{"formula": "hexagonal diamond (carbon)", "case": "-0.8% equibiaxial strain in (0001)", "experiment": "unstrained C (P63/mmc): volume 5.66 Å³/atom (diffraction)", "xc": "non-SCC DFTB (tight binding)", "cell volume per atom [Å³/atom]": 5.6}
{"formula": "copper bismuth fluoride CuBiF₄", "sg": "No. 166", "xc": "PBE", "cell volume per atom [Å³/atom]": 14.8}
{"formula": "TiSn3O8", "sg": "Immm", "case": "-1.5% uniaxial strain along [100]", "xc": "PET-MAD-S 1.6 (machine-learned potential)", "cell volume per atom [Å³/atom]": 11.6}
{"formula": "rutile SnO2", "sg": "P42/mnm", "experiment": "volume 11.92 Å³/atom (diffraction)", "xc": "LDA", "cell volume per atom [Å³/atom]": 11.7}